Simulation summary

ScBiO3 (R3c) by DFT (PBEsol) (remark: without LO-TO splitting) => highest optical phonon frequency at Γ 649 cm⁻¹
W2MoSe9 (Cmmm) by WC (remark: without LO-TO splitting) => highest optical phonon frequency at Γ 267 cm⁻¹
potassium lanthanum hafnium selenide (KLaHf2Se6) (P4/mmm, no. 123) by DFT (PBEsol) (remark: without LO-TO splitting) => highest optical phonon frequency at Γ 271 cm⁻¹
Ge2 Si3 Sn1 (P3m1, no. 156) by PET-OMat-S (machine-learned potential) (remark: without LO-TO splitting) => highest optical phonon frequency at Γ 433 cm⁻¹
cadmium telluride (CdTe), uniaxially strained by +2.4% along [001] by AM05 (remark: without LO-TO splitting) => highest optical phonon frequency at Γ 138 cm⁻¹; vs measured: unstrained CdTe (F-43m): highest zone-centre phonon 141 cm⁻¹ (Raman scattering)
MgSc2C2 (P-6m2), -0.5% biaxial strain in the (0001) plane by AM05 (remark: without LO-TO splitting) => highest optical phonon frequency at Γ 607 cm⁻¹
C3 Hf4 Mo3 N4 (I4mm, no. 107) by PET-OMat-S (machine-learned potential) (remark: without LO-TO splitting) => highest optical phonon frequency at Γ 620 cm⁻¹
ideal β-cristobalite GeO2 (Fd-3m) by DFT (PBEsol) (remark: without LO-TO splitting) => highest optical phonon frequency at Γ 1084 cm⁻¹; vs measured: GeO2 (rutile-type, P42/mnm): highest zone-centre phonon 873 cm⁻¹ (300 K, micro-Raman spectroscopy)
TiSn3O6 (P4/mmm) by SevenNet-l3i5 (machine-learned potential) (remark: without LO-TO splitting) => highest optical phonon frequency at Γ 737 cm⁻¹
ordered SrZr0.5Ti0.5O3 (Amm2, no. 38) by rigid-ion Morse (force field) (remark: doubtful; without LO-TO splitting) => highest optical phonon frequency at Γ 963 cm⁻¹
AlNbO4 (Cmmm), +2% uniaxial strain along [001] by SevenNet-l3i5 (machine-learned potential) (remark: without LO-TO splitting) => highest optical phonon frequency at Γ 773 cm⁻¹
TiNbN2 (P-6m2), at 4 GPa by PET-OMAD-S (machine-learned potential) (remark: without LO-TO splitting) => highest optical phonon frequency at Γ 701 cm⁻¹